DFT results

Calculations on Ru5TiSi4 in P4/mmm with r²SCAN yield a volume of 13 Å³ per atom. With r²SCAN, we obtain for a (110)-oriented L12 Rh3Ta surface a surface energy of 2.9 J/m². Measurements on BaRuO3 (3C cubic perovskite, Pm-3m) find a saturation moment per atom of 0.16 μB. With r²SCAN, we obtain for 4H-BaRuO3 in P63/mmc a largest atomic moment of 0.94 μB, a magnetisation of 0.00 T, a size of the spin polarisation at Fermi level of 0.00 % and a lead of parallel spins over the best other order of -9 meV per magnetic atom. Calculations on MgDy in Pm-3m with r²SCAN yield a bulk modulus of 42 GPa. With AFQMC on cohesion (against r2SCAN), we obtain for HgSr2P2 in I4/mmm a correction by AFQMC to the cohesive energy of -0.06 eV per atom. With r²SCAN, we obtain for Mn6Fe7 in C2/m a volume of 13 Å³ per atom. With r2SCAN+rVV10, we obtain for ordered AlAs0.5P0.5 in P-4m2 an energy of formation of -0.7 eV per atom. With PBEsol, we obtain for Ti4CaSr3O12 in Pm a volume of 12 Å³ per atom. Calculations on Be8Ru3Ti in P3m1 (compare: mixture) with PBEsol yield a volume in PBEsol of 9.53 Å³ per atom and a formation energy in PBEsol of -0.426 eV per atom. Calculations on K2NaH2IO6·4H2O in P-1 with diffusion Monte Carlo on cohesion (with LDA's fixed nodes) yield a cohesive energy by diffusion Monte Carlo of 3.45 eV per atom. Calculations on V3Mn2O8 in Pca21 with r2SCAN+U yield a shear modulus of 47 GPa and a Young's modulus of 128 GPa. With r²SCAN, we obtain for keutschite (Cu2AgAsS4) a bulk modulus of 74 GPa. With r²SCAN, we obtain for Li2PtH6 in Fm-3m a net moment of 0.0 μB per atom. With r²SCAN, we obtain for a (100)-oriented Cu2SrO2 surface in I41/amd a surface energy of 0.7 J/m². With r²SCAN, we obtain for Sc3YO in P21/c a bulk modulus of 68 GPa. Calculations on Hg3TeS2 in Cc with r2SCAN+rVV10 yield a density of 7.75 g/cm³, an energy above competing phases of 43 meV/atom, a cohesive energy of 1.99 eV/atom and a states at Fermi level of 0.00 per eV per atom. Calculations on the (112) surface of Ba2LaCu2TaO8 in P4/mmm with r²SCAN yield a surface energy of 1.2 J/m². Measurements on Ag3PS4 (Pmn21) find a band gap of 2.43 eV (powder, diffuse reflectance). Calculations on Ag3PS4 in I-42m with HSE06 yield a calculated least direct gap of 2.49 eV, a calculated band gap with spin-orbit coupling of 2.13 eV, a density of 4.54 g/cm³ and an energy above competing phases of 13 meV/atom. Calculations on MnGe2Se4 in Pnma with r2SCAN+rVV10 yield a calculated band gap of 0.8 eV. Calculations on Co6FeMn5 in Cmmm with PBEsol+DMFT at 600 K with a fixed double counting, paramagnetic yield a paramagnet's gap by DMFT of 0.0 eV, a largest instantaneous local moment along one axis by DMFT of 3.48 μB and a paramagnet's largest lasting local moment along one axis by DMFT of 3.25 μB. With HSE06+D3, we obtain for POClF2 in Pnma a calculated least direct gap of 7.48 eV, a density of 2.18 g/cm³ and an energy above competing phases of 10 meV/atom. Calculations on SrTlF5 in C2/c with HSE06 yield a calculated band gap of 4.9 eV. With r2SCAN+rVV10, we obtain for Ti5Te4 in I4/m a shear modulus of 30 GPa and a Young's modulus of 70 GPa. Calculations on CeCrB4 in Pbam with r²SCAN yield a volume of 10 Å³ per atom. Calculations on Fe3Mn2Ge in P2/c with r²SCAN yield a bulk modulus of 125 GPa. With AMSET (on r2SCAN's bands), we obtain for zinc-blende GaAs in F-43m a mobility of electrons in the cell of 6721.0 cm²/(V s) and a mobility of holes in the cell of 360.7 cm²/(V s). With r2SCANh, we obtain for NiCu2SiO5 in C2/m an energy of formation of -1.7 eV per atom. With r²SCAN, we obtain for CdGa4P4S in R3m a net moment of 0.0 μB per atom. Calculations on LiNiMnO4 in Imma with HSE06 yield a calculated least direct gap of 2.55 eV and a density of 4.64 g/cm³. With r²SCAN, we obtain for Nb3Ti2B6 in Cmmm a volume of 10 Å³ per atom. With r2SCAN+U, we obtain for RuCo3Ca6O12 in R32 a volume of 11 Å³ per atom. With r²SCAN, we obtain for TiCrTe4 in C2/m (remark: the magnetic order is undecided) a net moment of 0.4 μB per atom.